First-principles data

We ran PBE+D3(BJ) on a sheet of In2SeS (P63mc) (1 layer) (remark: doubtful) and found that its ionization potential is 6.29 eV. When SnO2 (P42/mnm) is measured, the electron affinity is 4.5 eV. We ran HSE06@PBE on a (0001)-oriented surface of SnO$_2$ (P3$_2$21) (8.4 Å thick) and found that its conduction band minimum below the vacuum level is 5.28 eV. We ran optB88-vdW on a (110)-oriented surface of CsCl-type FeRh (4.3 Å thick) and found that its calculated band gap E$_g$ is 0.00 eV. In experiments on undoped Cs2SnCl6 (Fm-3m), the optical gap is 4.39 eV (powder, UV-vis absorption edge). When a neutral Cl vacancy in vacancy-ordered double perovskite Cs2SnCl6 (Fm-3m) (36-atom cell) is calculated with AM05, the calculated widest band gap in the vicinity of the Fermi level is 1.728 eV and the calculated HOMO-LUMO energy gap ΔE$_{HL}$ is 0.163 eV. When a (010)-oriented surface of In$_3$AuSn (Cm) (3.5 Å thick) is calculated with MACE-MPA-0 (machine-learned potential), the γ$_{surf}$ is 0.36 J m-2. We ran GGA-PBE on a N substitutional on O (site 4 of 8) in Cd$_3$Ga$_2$SnO$_8$ (Cm) (6.25% N substitution) and found that its net spin magnetization integrated over the cell is 1 μB and its highest spin magnetic moment among all atomic sites is 0.219 μB. When a (11-20)-oriented surface of AlB2-type VB$_2$ (7.5 Å thick) is calculated with GGA-PBE, the electronic density of states near the Fermi level (within about 0.2 eV) is 0.360 states/eV per atom. When a neutral Pt vacancy defect in L10 NiPt (P4/mmm) (Pt-rich limit, 32-atom supercell) is calculated with GGA-PBE, the formation energy E$_f$ is 1.73 eV. When a neutral Ni vacancy defect in Pt$_3$NiAl$_4$ (R3) (32-site supercell) is calculated with r²SCAN (remark: doubtful), the electronic density of states near the Fermi level (within about 0.4 eV) is 0.195 states/eV per atom. When Mg2SSe (R-3m) is calculated with RPBE, the cell volume per atom is 20.4 Å³ per atom. When MgZnCd$_2$F$_8$ (Immm) is calculated with PBE+D3, the calculated band gap E$_g$ is 3.49 eV. We ran GGA-PBE on the (010) surface of Sn2Si3CGe4 (Imm2) (7.9 Å film) and found that its work function is 4.68 eV. We ran GGA-PBEsol on a neutral Te vacancy defect (site 5 of 6) in a sheet of BiSb$_3$Te$_6$ (20-site supercell) (remark: doubtful) and found that its ionization potential is 4.78 eV. We ran SevenNet-0 (machine-learned potential) on HfWO$_4$ (Pc) and found that its elastic Debye temperature θ$_D$ is 295.6 K. We ran r²SCAN+D3(BJ) on a nanosheet of WMoS$_3$Te (Pm) (layer count 1) and found that its average nearest-neighbor distance is 2.448 Å, its thickness t measured between outermost atomic centres is 3.485 Å, its cell parameter a is 3.266 Å and its b lattice parameter is 5.611 Å. When a (110)-oriented surface of PtNiSi (F-43m) (5.8 Å thick) is calculated with GGA-PBEsol, the γ$_{surf}$ is 1.71 J m-2. When a Cd substitutional on Hg (next to 1 S and 3 Te) in ordered HgS$_{0.5}$Te$_{0.5}$ (P3m1) (1 in every 18 substituted) is calculated with GGA-PBEsol, the substitution energy E$_{sub}$ is -0.57 eV. Experimentally, CdTe (cubic, F-43m) has an electron affinity of 4.28 eV. We ran PW91 on the (110) surface of zinc-blende CdTe (F-43m) (14.0 Å film) and found that its conduction band minimum below the vacuum level is 4.06 eV. We ran PBEsol+D3(BJ) on a (11-20)-oriented surface of PbSiGe$_2$ (R3m) (6.3 Å thick) and found that its work function is 4.69 eV. When YNb$_6$Sn$_6$ (P6/mmm) is calculated with GGA-PBEsol (remark: doubtful: it includes the strain energy of another functional's geometry), the enthalpy of formation is -0.38 eV/atom. When a neutral O interstitial in HfZrO4 (I41/a) (24-atom cell) is calculated with GGA-PBE, the calculated widest band gap in the vicinity of the Fermi level is 4.103 eV and the calculated HOMO-LUMO energy gap ΔE$_{HL}$ is 4.103 eV. When a neutral Mo vacancy defect in TaMoS$_2$Se$_2$ (P3m1) (24-atom cell, μ$_i$ = μ$_i$(pure element)) is calculated with vdW-DF-cx (remark: doubtful: it includes the strain energy of another functional's geometry), the formation energy E$_f$ is 5.50 eV. We ran vdW-DF on Al5N3As2 (I-4m2) (remark: doubtful) and found that its electronic density of states near the Fermi level (within about 0.2 eV) is 0.029 states/eV per atom. We ran r²SCAN on HfTa$_2$NbC$_4$ (C2/m) and found that its electronic density of states near the Fermi level (within about 0.2 eV) is 0.288 states/eV per atom.